Calculated properties

Within LAK, the (0001) alpha-quartz SiO2 surface (9.2 Å thin film) is found to have an IP of 8.75 eV. Experimentally, SiO2 (amorphous) has an ionisation energy of 9.4 eV.
the (010) β-TaNO surface (P21/c, #14) (10.1 Å thin film) was studied in WC, where its IP equals 3.26 eV.
Within DFT-LDA, the (11-20) ordered Cd0.5Zn0.5O surface (R3m, #160) (10.0 Å thin film) is found to have an IP of 5.98 eV.
The (100) surface of PdSeS (Pca21) (5.8 Å film) was studied in WC, where its IP equals 5.43 eV.
the (110) Sn2F3I surface (Cmcm, #63) (12.2 Å thin film) was studied in PBEsol+D3, where its IP equals 5.38 eV.
Within DFT-LDA, the (001) trirutile-type MgTa2O6 surface (13.8 Å thin film) is found to have an IP of 7.56 eV.
A sheet of Sb4S3Te3 (C2/m) (1 layer) was studied in HSE06@PBE, where its IP equals 5.39 eV.
The (11-20) surface of wurtzite MgSe (P63mc) (10.5 Å film) was studied in rVV10, where its IP equals 6.33 eV.
Within PBE+D3(BJ), a sheet of 1T-HfS2 (P-3m1) (4 layers) is found to have an IP of 6.31 eV.
the (100) Pb6S3SeTe2 surface (C2/m, #12) (6.6 Å thin film) was studied in HSE06 hybrid DFT (remark: doubtful: the step to a band edge, which was taken from another method's bands, may not hold here), where its IP equals 4.71 eV.
the (11-20) ordered MgS0.5Se0.25Te0.25 surface (P3m1, #156) (6.3 Å thin film) was studied in DFT (PBE), where its IP equals 5.81 eV.
Within PBE+D3(BJ), the (100) surface of Ag2IBr (P4/nmm) (8.6 Å film) is found to have an IP of 5.75 eV.
A (100) film of TaPO5 (about 10 Å thick (on the ordered crystal's own axes), with Se for the outermost O) was studied in rVV10, where its IP equals 5.58 eV.
Within DFT-LDA, the (111) cuprite-type Ag2O surface (11.1 Å thin film) is found to have an IP of 5.55 eV.
Within DFT (PBEsol), the (11-20) ordered Al0.5Ga0.5N surface (P3m1, #156) (7.9 Å thin film) is found to have an IP of 5.75 eV.
Within DFT-LDA, an atomically thin sheet of WSSe (R3m, #160) (2 monolayers) (remark: doubtful) is found to have an IP of 5.85 eV.
The (001) surface of SiGe (C2/m) (13.4 Å film, hydrogen-capped) was studied in r2SCAN meta-GGA, where its IP equals 4.86 eV.
the (11-20) ScAgS2 surface (R3m, #160) (7.4 Å thin film) was studied in DFT (PBEsol), where its IP equals 5.67 eV.
the (010) Cs2AuCuO2 surface (C2/m, #12) (5.8 Å thin film) was studied in r²SCANh, where its IP equals 2.39 eV.
the (11-20) Ga3As2Sb surface (P3m1, #156) (8.4 Å thin film) was studied in DFT (PBE), where its IP equals 4.81 eV.
the (11-20) wurtzite GaAs surface (12.0 Å thin film) was studied in DFT (PBEsol), where its IP equals 5.05 eV. As measured, GaAs (F-43m) has an ionisation energy of 5.5 eV (photoemission threshold).
The (001) surface of karrooite (MgTi2O5) (Cmcm) (10.0 Å film) was studied in DFT (PBEsol), where its IP equals 6.13 eV.
An atomically thin sheet of ordered Hf0.5Zr0.5SnS4 (Pm, #6) (2 monolayers) was studied in optB88-vdW, where its IP equals 6.96 eV.
Within DFT (PBE), the (110) thortveitite-type In2Ge2O7 surface (C2/m, #12) (10.6 Å thin film) is found to have an IP of 7.38 eV.
the (110) GaP surface (9.6 Å thin film) was studied in DFT (PBEsol), where its IP equals 5.32 eV. Experimentally, it has an ionisation energy of 6.01 eV ((110) face).
Within PBE0@PBE, an atomically thin sheet of Pb3SnO4 (Pm, #6) (1-layer) (remark: doubtful) is found to have an IP of 6.07 eV.
the (10-10) InN surface (9.3 Å thin film) was studied in DFT (PBE), where its IP equals 5.14 eV.
A (001)-oriented slab of Sc2SnO5 (slab thickness of about 10 Å, indexed in the ordered cell, O atoms nearest the surface replaced with Se) was studied in DFT (PBE), where its IP equals 5.40 eV.
the (11-20) Ge5Si surface (P3m1, #156) (d_slab = 6.1 Å, hydrogen termination) was studied in RPBE, where its IP equals 4.61 eV.
the (110) LiAsSe2 surface (C2/m, #12) (16.2 Å thin film) was studied in DFT (PBE), where its IP equals 4.99 eV.
The (110) surface of antifluorite Na2Se (Fm-3m) (14.5 Å film) was studied in HSE06@PBE, where its IP equals 5.26 eV.
the (010) Ge2Sb2Te5 surface (Cm, #8) (6.1 Å thin film) was studied in WC, where its IP equals 4.52 eV.